Calculated properties

[GGA-PBEsol] NbIrCo2 in P4/mmm, Ni substituting for Co, 1 in 16: a = 3.721 Å, c-axis length = 3.665 Å, ⟨dNN⟩ (dopant site, 12-fold coordination) = 2.627 Å, relative change in volume per atom = 0.115 %
[r2SCAN meta-GGA] Sc2AsTe in R-3m: a = 3.982 Å, c-axis length = 20.04 Å, ρ = 5.294 g/cm3, mean nearest-neighbour distance = 2.777 Å, separation of the closest pair of atoms = 2.706 Å
[r2SCAN meta-GGA] Mg3Sc4Rh in P4/mmm: a = 3.344 Å, c-axis length = 15.43 Å
[r2SCAN+D3(BJ)] YSiTe3 in P-31m, chlorine substituting for tellurium (ClTe), 1 in every 18 substituted: a = 7.250 Å, c-axis length = 7.237 Å, ⟨dNN⟩ at the dopant site = 2.671 Å, relative change in volume per atom = -1.228 %
[r2SCAN meta-GGA] Li2CaMgCl6 in R3, copper substituting for calcium (CuCa), 1 in every 4 substituted: a = 6.421 Å, c-axis length = 17.71 Å, ⟨dNN⟩ (dopant site, 6-fold coordination) = 2.490 Å, relative change in volume per atom = -2.597 %
[r2SCAN meta-GGA] ScNiF5 in C2/c (remark: not the ground state): a = 8.567 Å, length of lattice vector b = 6.357 Å, c-axis length = 7.165 Å
[r2SCAN+D3(BJ)] Ga4SeS3 in P-6m2: a = 3.623 Å, c-axis length = 31.38 Å
[HSE06 hybrid DFT] MgGeN2 (magnesium germanium nitride) in P2_1/c: a = 5.510 Å, length of lattice vector b = 6.485 Å, c-axis length = 5.507 Å, ρ = 4.221 g/cm3, mean nearest-neighbour distance = 1.899 Å, lattice angle β of the conventional cell = 92.02 °; vs lab value: MgGeN2 (Pna21): density = 4.41 g/cm³ (X-ray density, X-ray powder diffraction)
[r2SCAN meta-GGA] Ba2SrS3 in P-3m1, Y substituting for Ba, 1 in 18: a = 4.425 Å, c-axis length = 10.86 Å, ⟨dNN⟩ (dopant site, 6-fold coordination) = 2.869 Å, relative change in volume per atom = -1.778 %
[r2SCAN meta-GGA] MgAg2InF7 in Imma, Hg substituting for In, 1 in 4: a = 7.476 Å, length of lattice vector b = 10.62 Å, c-axis length = 7.745 Å, ⟨dNN⟩ (dopant site, 6-fold coordination) = 2.321 Å, relative change in volume per atom = -0.242 %
[GGA-PBEsol] Pb2Sn2S3Se in Pm, Al substituting for Sn (next to 4 S and 2 Se), 1 in 8: a = 7.203 Å, length of lattice vector b = 4.100 Å, c-axis length = 7.203 Å, ⟨dNN⟩ (dopant site, 6-fold coordination) = 2.642 Å, relative change in volume per atom = -0.933 %
[GGA-PBEsol] ZrMn6Ge6 in P6/mmm: a = 5.047 Å, c-axis length = 8.010 Å, ρ = 8.050 g/cm3, mean nearest-neighbour distance = 2.506 Å, separation of the closest pair of atoms = 2.471 Å; vs lab value: a = 5.155, c = 8.126 Å (powder, X-ray diffraction)
[GGA-PBEsol] Sr3AgIn, (001) film, thickness ≈ 11 Å, indexed as {110} in the underlying tetragonal cell: a = 5.650 Å, length of lattice vector b = 21.66 Å, mean nearest-neighbour distance = 3.244 Å, out-of-plane distance between the outermost atoms = 8.598 Å
[r2SCAN meta-GGA] HfAs in R3m: a = 3.732 Å, c-axis length = 19.68 Å
[r2SCAN meta-GGA] Nb6PtAg in Pm-3, Li substituting for Ag, 1 in 4: a = 5.186 Å, ⟨dNN⟩ (dopant site, 12-fold coordination) = 2.868 Å, relative change in volume per atom = -0.533 %
[GGA-PBEsol] UAu2Al2 in Cmme (remark: not the ground state; doubtful: the k-mesh, or the interpolation on it, may be too coarse): a = 5.994 Å, length of lattice vector b = 6.086 Å
[r2SCAN meta-GGA] Cu2GeS3 in Imm2, C substituting for S (next to 2 Cu and 2 Ge), 1 in 15: a = 3.638 Å, length of lattice vector b = 10.97 Å, c-axis length = 5.317 Å, ⟨dNN⟩ (dopant site, 4-fold coordination) = 1.941 Å, relative change in volume per atom = -3.405 %
[GGA-PBEsol] WO2Cl2 (tungsten dioxydichloride), sheet: a = 3.863 Å, length of lattice vector b = 7.638 Å, out-of-plane distance between the outermost atoms = 4.522 Å
[r2SCAN meta-GGA] YSc4In3N8 in P2/m, lutetium substituting for scandium (LuSc) (site 2 of 2), 1 in every 12 substituted: a = 7.936 Å, length of lattice vector b = 3.281 Å, c-axis length = 8.051 Å, ⟨dNN⟩ (dopant site, 6-fold coordination) = 2.324 Å, relative change in volume per atom = 0.669 %
[GGA-PBEsol] antiferrodistortive strontium titanium oxide, cerium substituting for titanium (CeTi), 1 in every 8 substituted: a = 5.546 Å, c-axis length = 7.970 Å, ⟨dNN⟩ (dopant site, 6-fold coordination) = 2.155 Å, relative change in volume per atom = 4.254 %
[HSE06+D3] Ga6Te5Se in Cm: a = 17.57 Å, length of lattice vector b = 4.038 Å, c-axis length = 10.47 Å, ρ = 5.272 g/cm3, mean nearest-neighbour distance = 2.531 Å, lattice angle β of the conventional cell = 105.6 °
[r2SCAN meta-GGA] Sr6GeO8 in Fm-3m, indium substituting for strontium (InSr), 8.33% In doping: a = 9.980 Å, ⟨dNN⟩ (dopant site, 6-fold coordination) = 2.468 Å, relative change in volume per atom = -1.091 %
[GGA-PBEsol] Sr3Zn2Sn4 in C2/m, aluminum substituting for tin (AlSn) (3-fold site), 1 in every 12 substituted: a = 11.87 Å, length of lattice vector b = 4.675 Å, c-axis length = 9.035 Å, ⟨dNN⟩ (dopant site, 3-fold coordination) = 2.712 Å, relative change in volume per atom = -0.560 %
[r2SCAN meta-GGA] Co9AgCu2 in C2/m, gold substituting for copper (AuCu), 1 in every 8 substituted: a = 5.123 Å, length of lattice vector b = 5.126 Å, c-axis length = 10.98 Å, ⟨dNN⟩ (dopant site, 12-fold coordination) = 2.614 Å, relative change in volume per atom = 0.766 %